Simulation summary

We ran PBE on CuPt-ordered In₀.₅Ga₀.₅As and found that its lattice parameter along the a axis is 4.223 Å, its unit-cell edge length c is 20.74 Å, its mass density is 5.200 g/cm3 and its mean nearest-neighbour distance is 2.539 Å. We ran LDA on K4Cl3Br (Pmmm) (-2.4% biaxial strain in the (010) plane) and found that its lattice parameter along the a axis is 3.606 Å, its lattice parameter b is 5.327 Å, its unit-cell edge length c is 10.18 Å, its mass density is 2.909 g/cm3, its mean nearest-neighbour distance is 3.095 Å and its minimum distance from K to its nearest neighbors is 3.051 Å. When LiCrGe3O8 (Pc) is calculated with PBE+U, the lattice parameter along the a axis is 7.477 Å, the lattice parameter b is 5.581 Å, the unit-cell edge length c is 10.81 Å and the β (conventional cell) is 128.9 °. We ran PBEsol on Ti2TaAlC2 (P63/mmc) and found that its lattice parameter along the a axis is 3.089 Å, its unit-cell edge length c is 18.51 Å, its mass density is 7.114 g/cm3, its mean nearest-neighbour distance is 2.233 Å, its minimum distance from C to its nearest neighbors is 2.080 Å and its longest center-to-vertex distance in the C coordination polyhedron is 2.224 Å. When ZrPtS₄ (zirconium platinum sulfide) (P2/m) ((100) in-plane biaxial strain of -3%) is calculated with PBE+D3(BJ), the lattice parameter along the a axis is 5.764 Å, the lattice parameter b is 3.503 Å, the unit-cell edge length c is 5.656 Å, the mass density is 6.038 g/cm3, the mean nearest-neighbour distance is 2.441 Å and the minimum distance from Pt to its nearest neighbors is 2.409 Å. When Ta4NbCr3C4 (Pm) is calculated with r2SCAN, the lattice parameter along the a axis is 4.722 Å, the lattice parameter b is 3.032 Å, the unit-cell edge length c is 10.38 Å, the mass density is 11.43 g/cm3, the mean nearest-neighbour distance is 2.061 Å and the β (conventional cell) is 92.80 °. We ran PBEsol on ordered Zr₀.₈Ti₀.₂N (R3̄m) and found that its lattice parameter along the a axis is 3.179 Å, its unit-cell edge length c is 38.80 Å, its mass density is 7.082 g/cm3, its mean nearest-neighbour distance is 2.235 Å, its minimum distance from Zr to its nearest neighbors is 2.256 Å and its longest center-to-vertex distance in the Zr coordination polyhedron is 2.273 Å. When ScYO₃ (scandium yttrium oxide) (R3̄c) is calculated with PBE, the lattice parameter along the a axis is 5.746 Å, the unit-cell edge length c is 15.03 Å, the mass density is 4.216 g/cm3, the mean nearest-neighbour distance is 2.030 Å, the minimum distance from O to its nearest neighbors is 1.971 Å and the longest center-to-vertex distance in the O coordination polyhedron is 1.971 Å. Experiment gives ScYO3 (perovskite, Pnma) a density of 4.931 g/cm³ (from unit-cell volume). When intermetallic W₆RhPt (P4/mmm) ((001) in-plane biaxial strain of -1%) is calculated with r2SCAN, the lattice parameter along the a axis is 3.920 Å, the unit-cell edge length c is 8.043 Å, the mass density is 18.82 g/cm3, the mean nearest-neighbour distance is 2.772 Å, the minimum distance from W to its nearest neighbors is 2.772 Å and the longest center-to-vertex distance in the W coordination polyhedron is 2.814 Å. When NaLiMn₃O₆ (sodium lithium manganese oxide) (C2) (uniaxially strained by +1% along [100]) is calculated with PBEsol, the lattice parameter along the a axis is 5.359 Å, the lattice parameter b is 8.408 Å, the unit-cell edge length c is 5.498 Å, the mass density is 4.170 g/cm3, the mean nearest-neighbour distance is 1.953 Å and the minimum distance from Mn to its nearest neighbors is 1.878 Å. When ReMoO₅ (rhenium molybdenum oxide) (Cc) ((100) in-plane biaxial strain of -1%) is calculated with PBE, the lattice parameter along the a axis is 12.83 Å, the lattice parameter b is 4.818 Å, the unit-cell edge length c is 5.403 Å, the mass density is 7.345 g/cm3, the mean nearest-neighbour distance is 1.890 Å and the minimum distance from Re to its nearest neighbors is 1.853 Å. We ran PBEsol on a sheet of W2MoS3Se3 and found that its lattice parameter along the a axis is 3.207 Å, its lattice parameter b is 16.63 Å, its mean nearest-neighbour distance is 2.432 Å, its distance between the outermost atomic planes is 3.423 Å, its minimum distance from W to its nearest neighbors is 2.384 Å and its longest center-to-vertex distance in the W coordination polyhedron is 2.532 Å. When Li₆Hf₂O₇ (lithium hafnium oxide) (C2/c) ((001) in-plane biaxial strain of -1.5%) is calculated with PBE, the lattice parameter along the a axis is 10.27 Å, the lattice parameter b is 5.890 Å, the unit-cell edge length c is 10.26 Å, the mass density is 5.554 g/cm3, the mean nearest-neighbour distance is 1.989 Å and the minimum distance from Li to its nearest neighbors is 1.935 Å. As measured, Li6Hf2O7 (C2/c) has a = 10.416, b = 5.968, c = 10.159 Å (powder X-ray diffraction, on the paper's own axes). We ran PBE on Cd₂Sn₂Se₃Te (Pmmm) ((001) in-plane biaxial strain of +0.75%) and found that its lattice parameter along the a axis is 4.280 Å, its lattice parameter b is 5.979 Å, its unit-cell edge length c is 8.495 Å, its mass density is 6.315 g/cm3, its mean nearest-neighbour distance is 2.956 Å and its minimum distance from Sn to its nearest neighbors is 2.929 Å. When TaNbS₅ (tantalum niobium sulfide) (Imma) (at a pressure of 1 GPa) is calculated with PBE, the lattice parameter along the a axis is 4.824 Å, the lattice parameter b is 9.462 Å, the unit-cell edge length c is 15.06 Å, the mass density is 4.194 g/cm3, the mean nearest-neighbour distance is 2.339 Å and the minimum distance from Ta to its nearest neighbors is 2.221 Å. We ran PBE on intermetallic Ni₄Ag₃In₃ (P2/m) and found that its lattice parameter along the a axis is 5.304 Å, its lattice parameter b is 4.397 Å, its unit-cell edge length c is 7.440 Å, its mass density is 8.640 g/cm3, its mean nearest-neighbour distance is 2.608 Å and its β (conventional cell) is 90.22 °. When TlInS₃ (thallium indium sulfide) (R3m) ((0001) in-plane biaxial strain of +1%) is calculated with PBE+D3(BJ), the lattice parameter along the a axis is 3.917 Å, the unit-cell edge length c is 25.57 Å, the mass density is 6.089 g/cm3, the mean nearest-neighbour distance is 2.628 Å, the minimum distance from Tl to its nearest neighbors is 2.599 Å and the longest center-to-vertex distance in the Tl coordination polyhedron is 2.938 Å. When FeB-type lanthanum monosilicide (at a pressure of 4 GPa) is calculated with PBEsol, the lattice parameter along the a axis is 8.220 Å, the lattice parameter b is 3.891 Å, the unit-cell edge length c is 5.894 Å, the mass density is 5.884 g/cm3, the mean nearest-neighbour distance is 2.757 Å and the minimum distance from La to its nearest neighbors is 3.064 Å. In experiments on LaSi (Pnma), a = 8.392, b = 3.999, c = 6.062 Å (X-ray diffraction, on the paper's own axes). In experiments on LaSi (orthorhombic, Pnma) at ambient pressure, the density is 5.386 g/cm³ (X-ray density). We ran r2SCAN on ordered Ta₀.₅Nb₀.₅Ga₃ (P4/mmm) ((001) in-plane biaxial strain of +3%) and found that its lattice parameter along the a axis is 3.903 Å, its unit-cell edge length c is 8.578 Å, its mass density is 8.796 g/cm3, its mean nearest-neighbour distance is 2.760 Å, its minimum distance from Ta to its nearest neighbors is 2.760 Å and its longest center-to-vertex distance in the Ta coordination polyhedron is 2.895 Å. When Au7Cu (C2/m) is calculated with PBEsol, the lattice parameter along the a axis is 9.973 Å, the lattice parameter b is 5.753 Å, the unit-cell edge length c is 4.966 Å, the mass density is 17.95 g/cm3, the mean nearest-neighbour distance is 2.812 Å and the β (conventional cell) is 110.6 °. We ran PBE+D3(BJ) on NbWS₂Se₂ (P6̄m2) and found that its lattice parameter along the a axis is 3.275 Å, its unit-cell edge length c is 12.41 Å, its mass density is 7.187 g/cm3 and its mean nearest-neighbour distance is 2.501 Å. We ran PBEsol on PdNiSi₂ (palladium nickel silicide) (Pmn2₁) ((010) in-plane biaxial strain of -3.6%) and found that its lattice parameter along the a axis is 3.275 Å, its lattice parameter b is 5.599 Å, its unit-cell edge length c is 5.612 Å, its mass density is 7.141 g/cm3, its mean nearest-neighbour distance is 2.312 Å and its minimum distance from Ni to its nearest neighbors is 2.286 Å. When W₃AlC₂ (tungsten aluminum carbide) (P6₃/mmc) (uniaxially strained by -2.4% along [0001]) is calculated with PBEsol, the lattice parameter along the a axis is 3.058 Å, the unit-cell edge length c is 18.09 Å, the mass density is 13.66 g/cm3, the mean nearest-neighbour distance is 2.220 Å, the minimum distance from Al to its nearest neighbors is 2.763 Å and the longest center-to-vertex distance in the Al coordination polyhedron is 3.058 Å. We ran PBEsol on SnSiGe2 (P31m) (+3% biaxial strain in the (0001) plane) and found that its lattice parameter along the a axis is 7.330 Å, its unit-cell edge length c is 6.722 Å, its mass density is 4.652 g/cm3, its mean nearest-neighbour distance is 2.485 Å, its minimum distance from Si to its nearest neighbors is 2.418 Å and its longest center-to-vertex distance in the Si coordination polyhedron is 2.588 Å. We ran PBEsol on ordered Cd₀.₅Zn₀.₅F₂ (Cmmm) (uniaxially strained by -2% along [100]) and found that its lattice parameter along the a axis is 6.827 Å, its lattice parameter b is 6.997 Å, its unit-cell edge length c is 3.352 Å, its mass density is 5.265 g/cm3, its mean nearest-neighbour distance is 2.053 Å and its minimum distance from F to its nearest neighbors is 1.967 Å. When TaPbS2 (P63/mmc) is calculated with r2SCAN, the lattice parameter along the a axis is 3.366 Å, the unit-cell edge length c is 17.90 Å, the mass density is 8.553 g/cm3 and the mean nearest-neighbour distance is 2.593 Å. As measured, it has a = 3.3 Å (hexagonal). We ran PBE on BiSbO₂Te₂ (Cmmm) (at a pressure of 3 GPa) and found that its lattice parameter along the a axis is 7.294 Å, its lattice parameter b is 11.77 Å, its unit-cell edge length c is 3.287 Å, its mass density is 7.272 g/cm3, its mean nearest-neighbour distance is 2.445 Å and its minimum distance from O to its nearest neighbors is 2.138 Å. We ran PBEsol on Zr₄WC₅ (zirconium tungsten carbide) (R3̄m) (uniaxially strained by -1.5% along [0001]) and found that its lattice parameter along the a axis is 3.262 Å, its unit-cell edge length c is 39.24 Å, its mass density is 8.385 g/cm3, its mean nearest-neighbour distance is 2.279 Å, its minimum distance from W to its nearest neighbors is 2.208 Å and its longest center-to-vertex distance in the W coordination polyhedron is 2.208 Å. We ran r²SCAN+D3(BJ) on CdSn₂ZnO₄ (cadmium tin zinc oxide) (Imm2) (at a pressure of 1.5 GPa) and found that its lattice parameter along the a axis is 5.411 Å, its lattice parameter b is 5.585 Å, its unit-cell edge length c is 8.342 Å, its mass density is 6.314 g/cm3, its mean nearest-neighbour distance is 2.083 Å and its minimum distance from Zn to its nearest neighbors is 2.014 Å. We ran PBEsol on intermetallic MoAl₁₂ (Im3̄) (uniaxially strained by -1% along [111]) and found that its lattice parameter along the a axis is 7.525 Å, its mass density is 3.272 g/cm3, its mean nearest-neighbour distance is 2.710 Å, its minimum distance from Al to its nearest neighbors is 2.703 Å, its longest center-to-vertex distance in the Al coordination polyhedron is 2.883 Å and its ⟨ε⊥⟩ is 0.270 %. In the lab, unstrained MoAl12 (Im-3) shows a density of 3.28 g/cm³ (pycnometric). In the lab, unstrained MoAl12 (body-centred cubic, Im-3) shows a = 7.575 Å. We ran PBE+D3(BJ) on WMo2ReS8 (Pmm2) (+1.5% uniaxial strain along [001]) and found that its lattice parameter along the a axis is 3.128 Å, its lattice parameter b is 12.04 Å, its unit-cell edge length c is 5.539 Å, its mass density is 6.512 g/cm3, its mean nearest-neighbour distance is 2.395 Å and its minimum distance from W to its nearest neighbors is 2.403 Å. We ran PBE on RuCo₂NiSi₈ (ruthenium cobalt nickel silicide) (P2/m) ((100) in-plane biaxial strain of -2.4%) and found that its lattice parameter along the a axis is 6.864 Å, its lattice parameter b is 3.740 Å, its unit-cell edge length c is 6.554 Å, its mass density is 5.240 g/cm3, its mean nearest-neighbour distance is 2.316 Å and its minimum distance from Co to its nearest neighbors is 2.277 Å.